DFT-PBE predicts that PbSnSe<sub>2</sub> (R-3m, #166) (cell parameters taken from PbSnS<sub>2</sub>) (remark: without LO-TO splitting) has a maximum zone-center phonon frequency (no LO-TO splitting) of 155 cm⁻¹.
PBE+D3(BJ) gives Ge<sub>2</sub>CO<sub>2</sub> (I-4m2, #119) ((001)-plane biaxial strain: -3%, cell clamped out of plane) (remark: without LO-TO splitting) a maximum zone-center phonon frequency (no LO-TO splitting) of 823 cm⁻¹.
MACE-MPA-0 (machine-learned potential) gives VZnAs (C2, #5) (remark: without LO-TO splitting) a maximum zone-center phonon frequency (no LO-TO splitting) of 230 cm⁻¹.
DFT-PBEsol predicts that layered hexagonal aluminum nitride (P6<sub>3</sub>/mmc, #194) (remark: without LO-TO splitting) has a maximum zone-center phonon frequency (no LO-TO splitting) of 690 cm⁻¹. As measured, AlN (F-43m) has a highest zone-centre phonon of 646 cm⁻¹ (film, infrared spectroscopic ellipsometry).
SevenNet-l3i5 (machine-learned potential) predicts that Ti4W2AlSn (R-3m) (remark: without LO-TO splitting) has a maximum zone-center phonon frequency (no LO-TO splitting) of 333 cm⁻¹.
SevenNet-0+D3(BJ) (machine-learned potential) gives Sr<sub>2</sub>OF<sub>2</sub> (Cmmm, #65) (remark: without LO-TO splitting) a maximum zone-center phonon frequency (no LO-TO splitting) of 486 cm⁻¹.
MACE-MPA-0 (machine-learned potential) predicts that HfNbN<sub>2</sub> (P3m1, #156) (remark: doubtful: it relaxed to a cell whose proportions differ from the given one's by over 8%; without LO-TO splitting) has a maximum zone-center phonon frequency (no LO-TO splitting) of 469 cm⁻¹.
PET-OMat-S (machine-learned potential) predicts that TaZr<sub>2</sub>P<sub>3</sub> (I4/mmm, #139) (remark: without LO-TO splitting) has a maximum zone-center phonon frequency (no LO-TO splitting) of 358 cm⁻¹.
PBE+D3(BJ) gives PbPtS<sub>4</sub> (P-3m1, #164) (remark: without LO-TO splitting) a maximum zone-center phonon frequency (no LO-TO splitting) of 309 cm⁻¹.
DFT (r2SCAN) predicts that B1 indium nitride (remark: without LO-TO splitting) has a maximum zone-center phonon frequency (no LO-TO splitting) of 284 cm⁻¹. Experimentally, InN (F-43m) has a highest zone-centre phonon of 457 cm⁻¹ (film, Raman scattering).
r²SCAN+D3(BJ)-ATM predicts that PAsO4 (Cmcm) (remark: without LO-TO splitting) has a maximum zone-center phonon frequency (no LO-TO splitting) of 1139 cm⁻¹.
PET-MAD-S 1.6 (machine-learned potential) gives NaCl-type scandium bismuthide ([111] axis strained by +1%, remaining dimensions unchanged) (remark: without LO-TO splitting) a maximum zone-center phonon frequency (no LO-TO splitting) of 178 cm⁻¹.
PBE+D4 gives InBP<sub>2</sub> (P-4m2, #115) (remark: without LO-TO splitting) a maximum zone-center phonon frequency (no LO-TO splitting) of 643 cm⁻¹.
DFT-PBEsol gives cadmium telluride (remark: without LO-TO splitting) a maximum zone-center phonon frequency (no LO-TO splitting) of 142 cm⁻¹. When it is measured, the highest zone-centre phonon is 141 cm⁻¹ (Raman scattering).
EAM (force field) gives hcp tantalum (remark: doubtful: it relaxed to a cell whose proportions differ from the given one's by over 8%; without LO-TO splitting) a maximum zone-center phonon frequency (no LO-TO splitting) of 127 cm⁻¹.
SevenNet-0 (machine-learned potential) predicts that HfZrNi6B (P4mm) (remark: without LO-TO splitting) has a maximum zone-center phonon frequency (no LO-TO splitting) of 599 cm⁻¹.
DFT-PBEsol gives YSc<sub>4</sub>N<sub>5</sub> (I4/m, #87) (remark: without LO-TO splitting) a maximum zone-center phonon frequency (no LO-TO splitting) of 566 cm⁻¹.
MACE-MPA-0 (machine-learned potential) gives InScO<sub>3</sub> (R3m, #160) (remark: without LO-TO splitting) a maximum zone-center phonon frequency (no LO-TO splitting) of 613 cm⁻¹.
DFT (r2SCAN) gives SnGe (P6<sub>3</sub>mc, #186) (uniaxial strain ε = +1.6% along [11-20]) (remark: without LO-TO splitting) a maximum zone-center phonon frequency (no LO-TO splitting) of 234 cm⁻¹.
PET-OMat-S (machine-learned potential) gives a sheet of GeSe (+0.75% biaxial strain in its plane) (remark: doubtful: it relaxed to a cell whose proportions differ from the given one's by over 8%; without LO-TO splitting) a maximum zone-center phonon frequency (no LO-TO splitting) of 242 cm⁻¹.
PET-OMat-S (machine-learned potential) predicts that Fe<sub>3</sub>CoNi<sub>2</sub>P<sub>3</sub> (Amm2, #38) (remark: without LO-TO splitting) has a maximum zone-center phonon frequency (no LO-TO splitting) of 427 cm⁻¹.
SevenNet-0 (machine-learned potential) gives CdZnO<sub>2</sub> (P-4m2, #115) (remark: without LO-TO splitting) a maximum zone-center phonon frequency (no LO-TO splitting) of 464 cm⁻¹.
DFT-PBE predicts that 4H-copper (P6<sub>3</sub>/mmc, #194) (remark: without LO-TO splitting) has a maximum zone-center phonon frequency (no LO-TO splitting) of 240 cm⁻¹.
PET-MAD-S 1.6+D3(BJ) (machine-learned potential) predicts that In<sub>2</sub>SeS (P-6m2, #187) (+3% equibiaxial strain in (0001)) (remark: without LO-TO splitting) has a maximum zone-center phonon frequency (no LO-TO splitting) of 262 cm⁻¹.
PET-OMat-S (machine-learned potential) predicts that PdAu<sub>2</sub>InSn (P3m1, #156) (remark: without LO-TO splitting) has a maximum zone-center phonon frequency (no LO-TO splitting) of 151 cm⁻¹.
DFT (LDA) gives hexagonal silver oxide (+4.5% equibiaxial strain in (0001)) (remark: without LO-TO splitting) a maximum zone-center phonon frequency (no LO-TO splitting) of 330 cm⁻¹. Experiment gives unstrained Ag2O (Pn-3m) a highest zone-centre phonon of 540 cm⁻¹ (powder, 300 K, far-infrared absorption).
MACE-MPA-0 (machine-learned potential) predicts that La2RuAlO6 (P4/mmm) (remark: without LO-TO splitting) has a maximum zone-center phonon frequency (no LO-TO splitting) of 727 cm⁻¹.
PET-OMat-S (machine-learned potential) predicts that gallium phosphide (uniaxial strain ε = -1% along [110]) (remark: without LO-TO splitting) has a maximum zone-center phonon frequency (no LO-TO splitting) of 349 cm⁻¹. Experimentally, unstrained GaP (zinc blende, F-43m) has a highest zone-centre phonon of 367.3 cm⁻¹ (300 K, Raman scattering).
PET-OMat-S (machine-learned potential) gives MoVC (P3m1, #156) (remark: without LO-TO splitting) a maximum zone-center phonon frequency (no LO-TO splitting) of 652 cm⁻¹.
DFT-PBEsol gives Al<sub>2</sub>AsSb (P-4m2, #115) (remark: without LO-TO splitting) a maximum zone-center phonon frequency (no LO-TO splitting) of 356 cm⁻¹.
WC gives TaNbC<sub>2</sub> (P4/mmm, #123) (uniaxial strain ε = +1.5% along [110]) (remark: without LO-TO splitting) a maximum zone-center phonon frequency (no LO-TO splitting) of 628 cm⁻¹.
vdW-DF-cx gives antiperovskite Ti<sub>3</sub>InN (uniaxial strain ε = +1.5% along [110]) (remark: without LO-TO splitting) a maximum zone-center phonon frequency (no LO-TO splitting) of 618 cm⁻¹.